Simulation summary

formula & space group & case & observed & theory & remark & result \\
\hline
hexagonal ScMg2Se3F & P-6m2 & - & - & GGA-PBEsol & - & E_f -1.8 eV per atom \\
Ti & P6/mmm & at 4 GPa & Ti (α, hexagonal, P63/mmc) at ambient pressure: density = 4.5 g/cm³; Ti (ω, P6/mmm) at ambient pressure: a = 4.625, c = 2.813 Å & GGA-PBE & - & unit-cell parameter a 4.524 angstrom; lattice parameter c 2.800 angstrom; ρ_calc 4.804 g/cm³; mean nearest-neighbor separation 2.675 angstrom; smallest first-neighbour distance of titanium 2.612 angstrom; largest Ti–ligand distance in the first coordination shell 2.964 angstrom \\
alpha-LiAlO2 & R-3m & -0.75% biaxial strain in the (0001) plane & - & PBEsol+D3(BJ) & - & strain energy per atom 1.569 meV/atom; avg. in-plane stress (+ = tension) -3.938 GPa \\
HfZrO4 & P-4m2 & - & - & DFT-LDA & - & theoretical VBM–CBM gap 4.2 eV \\
trigonal NaLiNbS2 & P3m1 & - & - & LDA (VWN) & - & density of electronic states g(E) within roughly 0.2 eV on either side of the Fermi level 0.437 states/eV per atom \\
zincblende gallium monophosphide & - & +2% strain along the [110] axis, no transverse cell relaxation & unstrained GaP (F-43m): hole mass = 0.6 m_e (weighted average) & PBE+D3 & - & hole eff. mass (directional harmonic avg.) 0.205 m₀; strain energy per atom 3.782 meV/atom; uniaxial stress (+ tensile, − compressive) 2.999 GPa \\
tetragonal HfMoSe5 & I4mm & at 3 GPa & - & r²SCAN & - & density of electronic states g(E) within roughly 0.2 eV on either side of the Fermi level 0.569 states/eV per atom \\
rhombohedral ordered Mg0.5Zn0.5O & R3m & (0001) in-plane biaxial strain of +0.8% & Mg0.5Zn0.5O (alloy, P63mc): band gap = 4.5 eV (film) & DFT-LDA & - & theoretical VBM–CBM gap 1.6 eV \\
monoclinic Pt2CoPdGe2Si2 & Pm & - & - & MACE-MPA-0 (machine-learned potential) & - & atomic volume 15 A^3/atom \\
tetragonal Ag2ClF & P4/mmm & - & - & GGA-PBE & - & Debye temperature (elastic) 126.7 K \\
cubic CdSc2O4 & Fd-3m & - & - & TPSS & doubtful: it includes the strain energy of another functional's geometry & E_f -2.9 eV per atom \\
trigonal Pt2SnTe6 & P-3m1 & - & - & PBE+D3(BJ) & - & density of electronic states g(E) within roughly 0.2 eV on either side of the Fermi level 0.480 states/eV per atom \\
LaZn2InAs & P4/nmm & - & - & PET-OMat-S (machine-learned potential) & - & E_f -0.4 eV per atom \\
BaVFeO4 & Cm & - & - & PBE+U & - & largest local magnetic moment (spin contribution) 4.130 μB \\
Hf3Co2Ge & Fd-3m & - & - & GGA-PBE & - & atomic volume 16 A^3/atom \\
orthorhombic ordered Ga0.875Al0.125Sb & Pmm2 & - & - & DFT-LDA & - & atomic volume 28 A^3/atom \\